Simulation summary

Formula & Symmetry & System & Method & Remark & Calculated Eg [eV] & expt. \\
\hline
Ta2O5 & Pmmn & -1% biaxial strain in the (001) plane & HSE06@PBE & - & 4.21 & unstrained Ta2O5 (phase not stated): band gap = 4.2 eV (300 K) \\
beta-gallium(II) sulfide & No. 194 & +3% (0001) biaxial strain & HSE06@PBE & - & 1.79 & unstrained GaS (P63/mmc): band gap = 2.5 eV \\
Sn₂Ti₂SSe₇ & No. 156 & +2.4% [11-20] uniaxial strain & hybrid DFT (HSE06) & - & 0.61 & - \\
CoAgCu2 & Cmmm & - & DFT-PBE & - & 0.00 & - \\
HfTiS₄ & No. 115 & - & GW (G0W0@PBE) & - & 0.95 & - \\
cubic KCdF3 & Pm-3m & at 6 GPa & DFT (LDA) & - & 2.80 & - \\
Mn₃InN & No. 221 & - & revPBE & - & 0.00 & - \\
anti-Ruddlesden-Popper Sr4Sb2O & I4/mmm & +6.75% shear strain between [100] and [001] & HSE06@PBE & - & 1.49 & - \\
zinc blende gallium phosphide & No. 216 & - & r²SCAN+D4 & - & 1.84 & band gap = 2.25 eV (p-type) \\
B₂PN & No. 115 & under biaxial strain of -2.4% in the (001) plane, other dimensions fixed & hybrid DFT (HSE06) & - & 1.34 & - \\
Sn₃Ge₂Pb & No. 156 & - & DFT-PBE & - & 0.00 & - \\
SnLa₂TiO₆ & No. 148 & - & r²SCAN0 & - & 3.17 & - \\
Pb₈C₇Ge & No. 156 & - & DFT (LDA) & - & 0.00 & - \\
β-Sn3N4 & P63/m & - & PBEsol+D3(BJ) & doubtful: the gap is so narrow that the bands may be crossed or inverted & 0.07 & Sn3N4 (γ, spinel, Fd-3m): band gap = 1.6 eV (direct, approximate) \\
Sn₃S₄Se₂ & - & 2D form & HSE06@PBE & - & 1.77 & - \\
GePbO₂ & No. 99 & - & HSE06@PBE & - & 1.68 & - \\
ZrWS₄ & No. 187 & - & HSE03 & - & 0.00 & - \\
Mn₆PtAl₂ & No. 189 & external pressure of 10 GPa & DFT-PBEsol & doubtful & 0.00 & - \\
Bi₂GaTlO₆ & No. 187 & - & DFT-PBE & - & 1.15 & - \\
InAlP₂ & No. 115 & +0.8% [001] uniaxial strain & HSE06@PBE & - & 2.23 & In0.5Al0.5P (zincblende random alloy, F-43m): smallest direct gap = 2.6 eV (film, low-temperature optical absorption) \\
RbKBi₂O₄ & No. 5 & - & DFT-PBE & - & 2.03 & - \\
cubic spinel germanium nitride & - & - & DFT-PBE & - & 2.19 & - \\
Ti₈Si₅Ge₃ & No. 10 & +3% [001] uniaxial strain & vdW-DF-cx & - & 0.00 & - \\
calcium orthostannate & No. 55 & - & DFT-PBE & - & 2.96 & band gap = 5.05 eV \\
Cd₅HgTe₆ & No. 164 & - & DFT-PBE & - & 0.00 & - \\
carbon dioxide & No. 180 & - & DFT-PBEsol & - & 6.04 & - \\
GaBP₂ & No. 156 & - & DFT-PBEsol & - & 0.24 & - \\
Al₂TaNbO₈ & No. 8 & -3% (001) biaxial strain & HSE06@PBE & - & 5.43 & - \\
GeSnC₂ & No. 187 & - & GW (G0W0@PBEsol) & - & 1.31 & - \\
Cs₂IBr & No. 225 & - & DFT-PBEsol & - & 4.09 & - \\
Li₄PbSe₂I₂ & No. 123 & +3.6% [100] uniaxial strain & DFT-PBE & - & 0.68 & - \\
RbAuC₂N₂ & No. 148 & -0.8% (0001) biaxial strain & HSE06@PBE & - & 4.19 & - \\